ordered SiSe0.75S0.25 (space group Pmn21, orthorhombic) / HSE06 / theoretical band gap: 0.5 eV
ordered HfSe0.5S2.5 (space group Pm, monoclinic) / an optimally tuned hybrid with spin-orbit coupling / theoretical band gap: 2.0 eV
BPdPt (space group Fdd2, orthorhombic) / r²SCAN / theoretical band gap: 0.0 eV
ordered In1.5Ga0.5O3 (space group R-3, rhombohedral) / an optimally tuned hybrid with spin-orbit coupling / theoretical band gap: 3.6 eV
GeO3Si (space group R-3, rhombohedral) / HSE06+D3 / theoretical band gap: 2.3 eV
ordered Sc0.5In0.5N (space group P-4m2, tetragonal) / HSE06 / theoretical band gap: 2.3 eV
Al2Ga3La3O14Sn (space group P321, trigonal) / HSE06 / theoretical band gap: 5.5 eV
ordered MgSe0.2S0.8 (space group I4/m, tetragonal) / HSE06 / theoretical band gap: 3.6 eV
ordered Hf0.25Zr0.75O2 (space group P1, triclinic) / HSE06 / theoretical band gap: 5.5 eV
B2 ruthenium aluminide / r²SCAN / theoretical band gap: 0.0 eV [expt.: band gap 0 eV (metallic, no gap)]
CaO4Rh2 (space group Pnma, orthorhombic) / r²SCANh / theoretical band gap: 2.3 eV
AsCSc3 (space group Cmcm, orthorhombic) / r²SCAN+rVV10 / theoretical band gap: 0.0 eV
AlBaInTe4 (space group P4/nbm, tetragonal) / HSE06 / theoretical band gap: 1.7 eV
Rh2WZn (space group P4/mmm, tetragonal) / r²SCAN / theoretical band gap: 0.0 eV
CaZn4Te5 (space group I-4m2) / HSE06 / theoretical band gap: 2.1 eV
Al2Se5 (space group C2/m, monoclinic) / HSE06 / theoretical band gap: 2.0 eV